* C<sub>2</sub>InV (P3m1), P3m1 order with 10% unlike pairs: SevenNet-l3i5 (machine-learned potential) volume per atom 13.7 Å³/atom
* C<sub>4</sub>LuRu<sub>6</sub>Y (P6/mmm), +0.75% biaxial strain in the (0001) plane: GGA-PBEsol volume per atom 12.3 Å³/atom
* CdZnS2 (P3m1): GGA-PBE volume per atom 23.1 Å³/atom
* HfN<sub>6</sub>Zr<sub>5</sub> (P-6m2), -1.2% biaxial strain in the (11-20) plane: PET-OMat-S (machine-learned potential) volume per atom 11.9 Å³/atom
* MnFeNi2 (Imm2), +0.5% biaxial strain in the (100) plane: PET-OMat-S (machine-learned potential) volume per atom 11.1 Å³/atom
* InN<sub>7</sub>Sc<sub>6</sub> (C2/m): SevenNet-0 (machine-learned potential) volume per atom 11.6 Å³/atom
* AgPb$_{4}$O$_{4}$Cl (P4/n, No. 85), -0.75% biaxial strain in the (001) plane: rev-vdW-DF2 volume per atom 21.2 Å³/atom; vs measured: unstrained AgPb4O4Cl (P4/n): volume = 21.02 Å³/atom (diffraction)
* HfO<sub>4</sub>W (Pmn2<sub>1</sub>): WC volume per atom 11.8 Å³/atom
* YAl2Ge2 (P-3m1): LAK volume per atom 21.2 Å³/atom; vs measured: volume = 20.52 Å³/atom (diffraction)
* Mo<sub>2</sub>NbTa (Pmmm): GGA-PBEsol volume per atom 16.3 Å³/atom
* Al<sub>10</sub>MoW (P312): GGA-PBE volume per atom 15.5 Å³/atom
* MgZn4S4Se (R3m): PET-MAD-S 1.6 (machine-learned potential) volume per atom 20.8 Å³/atom